At the HSE level, Y₃Fe₅O₁₂ (Ia-3d) (based on the r²SCAN-rVV10 crystal structure) (remark: on the structure from r²SCAN+rVV10) shows an electronic dielectric constant of 4.61. In the lab, it shows an electronic permittivity of 5 (garnet, approximate value).
At the r2SCAN0 level, cubic Y₂O₃ shows a ΔE_f of -3.9 eV/atom. In experiments on it, the formation enthalpy is -1908.5 kJ/mol.
At the rVV10 level, B2 YAu shows a unit-cell parameter a of 3.626 Å. Experiment gives it a = 3.559 Å (CsCl type, 298 K).
At the BEEF-vdW level, zinc-blende ZnTe (remark: without LO-TO splitting) shows a highest optical phonon frequency at Γ of 162 1/cm. Experiment gives ZnTe (F-43m) a highest zone-centre phonon of 177 cm⁻¹ (zinc blende, single crystal, 300 K, off-resonance Raman).
At the revPBE+D3 level, PrNi (Cmcm) shows a unit-cell parameter a of 3.791 Å, a b of 10.464 Å and a unit-cell edge length c of 4.311 Å. As measured, it has a = 3.831, b = 10.543, c = 4.369 Å (diffraction, on the paper's own axes).
According to GGA-PBEsol, NaB₃O₅ (P2₁/c) has a unit-cell parameter a of 9.032 Å, a b of 11.081 Å, a unit-cell edge length c of 12.128 Å and a lattice parameter β of 90.57 deg.
According to MS2, tetragonal CsAuCl3 perovskite (I4/mmm) has a ΔE_f of -1.1 eV/atom.
According to HSEsol, fayalite (Fe₂SiO₄) has a bulk modulus B of 148 GPa. When it is measured, the bulk modulus is 135.9 GPa (α (olivine), 300 K, isothermal).
At the r2SCAN+D4 level, LaPO4 (P21/c) shows a total (electronic + ionic) dielectric constant of 12. Experiment gives LaPO4 (P21/c) a static permittivity of 10.4 (polycrystal, microwave resonance).
At the HSE level, cubic TaC shows a bulk modulus B of 354 GPa. Experiment gives TaC (Fm-3m) a bulk modulus of 283 GPa (rock salt, single crystal, from measured single-crystal elastic constants).
According to r2SCAN0, GaBr₃ (P2₁/c) has a unit-cell parameter a of 9.015 Å, a b of 5.794 Å, a unit-cell edge length c of 11.242 Å and a lattice parameter β of 107.96 deg.
According to LDA, Cr3B4 (Immm) has a cell volume per atom of 8 Å³ per atom. In experiments on it, the volume is 8.20 Å³/atom (diffraction).
At the HSE06+D3 level, grossular (Ca₃Al₂Si₃O₁₂) shows a T_Debye of 843 K. Experimentally, it has a Debye temperature of 819 K (298 K, from elastic constants).
According to r²SCAN, LuCo3 (R-3m) has a spin moment per Co atom of 1.86 Bohr magnetons.
According to r2SCAN0, trigonal SbI₃ (based on the r²SCAN-rVV10 crystal structure) has a calculated minimum direct band gap of 3.39 eV. In experiments on SbI3 (R-3), the band gap is 2.2 eV.
According to r2SCAN+rVV10, NaBH₄ (P4₂/nmc) has a cell volume per atom of 9 Å³ per atom.
At the PBE+D3 level, Cs₂CuCl₄ (Pnma) (remark: in its own antiferromagnetic order) shows a magnetic moment per atom of 0.0 μB per atom. As measured, Cs2CuCl4 (I4/mmm) has a saturation moment per atom of 0.1457 μB (along c, 2 K, magnetometry).
At the rev-vdW-DF2 level, bixbyite In₂O₃ (Ia-3) shows a rigidity modulus μ of the isotropic aggregate of 57.9 GPa, a polycrystalline Young's modulus E of 154 GPa, a Poisson's ratio (polycrystalline average) of 0.330, an elastic tensor component C11 of 228 GPa, an elastic tensor component C12 of 113 GPa and an elastic tensor component C13 of 113 GPa. Experiment gives In2O3 (phase not stated) a Young's modulus of 160.03 GPa (film, 298 K, crystallised by plasma bombardment at -800 V bias, on glass, 30 nm indentation depth, nanoindentation).
At the RPBE level, bismuthinite (Bi2S3) (Pnma) (remark: it relaxed far from the starting structure; the highest of several in any direction) shows a long-wavelength LO phonon frequency ω_LO of 296 1/cm.
According to vdW-DF3-opt2, α-Bi₂Se₃ has an elastic tensor component C33 of 43.0 GPa, an elastic tensor component C44 of 26.2 GPa and an elastic tensor component C66 of 30.3 GPa.
According to optB88-vdW, cubic perovskite KNiF₃ has a ΔE_f of -2.4 eV/atom.
At the PBE0 level, Y₃Ga₅O₁₂ (Ia-3d) shows an elastic tensor component C33 of 287 GPa, an elastic tensor component C44 of 95.4 GPa and an elastic tensor component C66 of 95.4 GPa. In experiments on Y3Ga5O12 (Ia-3d), the C44 is 95.52 GPa (garnet, single crystal).
According to r2SCAN+D3, Bi₂ZnB₂O₇ (Pba2) has a ΔE_f of -2.0 eV/atom.
According to rev-vdW-DF2, OsTe₂ (Pa-3) has a ΔE_f of -0.1 eV/atom.